When Na3BiSiO4(CO3) (P2_1/m, no. 11) is calculated with r2SCAN shifted to the HSE06 gap + SOC, the refractive index at long wavelengths is 1.78, the electronic permittivity is 3.16, the refractive index at 589 nm is 1.83, the birefringence at long wavelengths is 0.037, the birefringence at 589 nm is 0.037 and the Abbe number is 22.

When ordered Zr0.5Ti0.5Br2 (Cm, no. 8) is calculated with r2SCAN+U+rVV10 shifted to the HSE06 gap, the refractive index at long wavelengths is 2.90, the electronic permittivity is 8.40, the refractive index at 589 nm is 2.63, the birefringence at long wavelengths is 1.418, the birefringence at 589 nm is 1.061 and the onset of direct absorption at 1 per μm is 1.10 eV.

We ran r2SCAN+rVV10 shifted to the HSE06 gap on alpha-Bi2Se3 and found that its refractive index at long wavelengths is 4.06, its electronic permittivity is 16.5, its refractive index at 589 nm is 5.50, its birefringence at long wavelengths is 0.200, its birefringence at 589 nm is 1.030 and its onset of direct absorption at 1 per μm is 1.26 eV. Experimentally, it has an electronic permittivity of 29 (in the basal plane, 298 K, from oscillator fit, free-carrier term separated, infrared reflectance).

When C4H10Cl3N2O2U (P-1, no. 2) is calculated with r2SCAN+rVV10 shifted to the HSE06 gap, the refractive index at long wavelengths is 1.67, the electronic permittivity is 2.79, the refractive index at 589 nm is 1.70, the birefringence at long wavelengths is 0.163, the birefringence at 589 nm is 0.193 and the Abbe number is 23.

We ran r2SCAN+rVV10 shifted to the HSE06 gap on Na3Ag2Br5 (I4/mmm, no. 139) and found that its refractive index at long wavelengths is 1.91, its electronic permittivity is 3.63, its refractive index at 589 nm is 1.96, its birefringence at long wavelengths is 0.012, its birefringence at 589 nm is 0.016 and its Abbe number is 25.

When 3R-MoS2 (R3m, no. 160) is calculated with r2SCAN+rVV10 shifted to the HSE06 gap, the refractive index at long wavelengths is 3.47, the electronic permittivity is 12.0, the refractive index at 589 nm is 4.54, the birefringence at long wavelengths is 0.794, the birefringence at 589 nm is 1.940 and the onset of direct absorption at 1 per μm is 2.14 eV. Experiment gives MoS2 (R3m) a refractive index of 4.6 (3-layer polytype, at 760 nm, in the basal plane, s-SNOM imaging of waveguide modes). Experiment gives MoS2 (P63/mmc) an electronic permittivity of 6.2 (single crystal, along c, oscillator fit to polarized infrared reflectance). Experiment gives MoS2 (layered, uniaxial, P63/mmc) a size of the birefringence of 1.34 (at 1550 nm, optically negative, spectroscopic ellipsometry).

We ran r2SCAN shifted to the HSE06 gap on Ag3RuO4 (P4_122, no. 91) and found that its refractive index at long wavelengths is 3.03, its electronic permittivity is 9.17, its refractive index at 589 nm is 3.83, its birefringence at long wavelengths is 0.042, its birefringence at 589 nm is 0.142 and its onset of direct absorption at 1 per μm is 1.65 eV.

When NaLiPtO3 (P2_1/m, no. 11) is calculated with r2SCAN shifted to the HSE06 gap, the refractive index at long wavelengths is 2.14, the electronic permittivity is 4.58, the refractive index at 589 nm is 2.22, the birefringence at long wavelengths is 0.291, the birefringence at 589 nm is 0.331 and the Abbe number is 18.

We ran r2SCAN+rVV10 shifted to the HSE06 gap on Eu4BiI5 (C2/m, no. 12) and found that its refractive index at long wavelengths is 2.29, its electronic permittivity is 5.24, its refractive index at 589 nm is 2.41, its birefringence at long wavelengths is 0.163, its birefringence at 589 nm is 0.248 and its onset of direct absorption at 1 per μm is 1.54 eV.

We ran r2SCAN+U shifted to the HSE06 gap on Ca2MnPuO6 (R-3) and found that its refractive index at long wavelengths is 2.55, its electronic permittivity is 6.51, its refractive index at 589 nm is 3.19, its birefringence at long wavelengths is 0.069, its birefringence at 589 nm is 0.178 and its onset of direct absorption at 1 per μm is 2.37 eV.

We ran r2SCAN+U shifted to the HSE06 gap on Na2FeSnF6 (P1, no. 1) and found that its refractive index at long wavelengths is 1.64, its electronic permittivity is 2.68, its refractive index at 589 nm is 1.68, its birefringence at long wavelengths is 0.015, its birefringence at 589 nm is 0.025 and its Abbe number is 22.

When Na2Mg(PO4)F (Pbcn, no. 60) is calculated with r2SCAN shifted to the HSE06 gap, the refractive index at long wavelengths is 1.51, the electronic permittivity is 2.28, the refractive index at 589 nm is 1.52, the birefringence at long wavelengths is 0.003, the birefringence at 589 nm is 0.003 and the Abbe number is 84.

We ran r2SCAN shifted to the HSE06 gap on Pd2AuF8 (C2/m, no. 12) and found that its refractive index at long wavelengths is 2.52, its electronic permittivity is 6.33, its refractive index at 589 nm is 4.35, its birefringence at long wavelengths is 0.354, its birefringence at 589 nm is 3.024 and its onset of direct absorption at 1 per μm is 2.12 eV.

When NaGdBr4 (P-1) is calculated with r2SCAN+rVV10 shifted to the HSE06 gap, the refractive index at long wavelengths is 1.85, the electronic permittivity is 3.44, the refractive index at 589 nm is 1.89, the birefringence at long wavelengths is 0.033, the birefringence at 589 nm is 0.037 and the Abbe number is 33.

We ran r2SCAN+U shifted to the HSE06 gap on CrSO4 (Cmcm, no. 63) and found that its refractive index at long wavelengths is 1.70, its electronic permittivity is 2.87, its refractive index at 589 nm is 1.72, its birefringence at long wavelengths is 0.029, its birefringence at 589 nm is 0.032 and its Abbe number is 29.

When Y6AgGe2S14 (P1) is calculated with r2SCAN shifted to the HSE06 gap, the refractive index at long wavelengths is 2.85, the electronic permittivity is 8.15, the refractive index at 589 nm is 2.73, the birefringence at long wavelengths is 0.274, the birefringence at 589 nm is 0.131 and the onset of direct absorption at 1 per μm is 0.84 eV.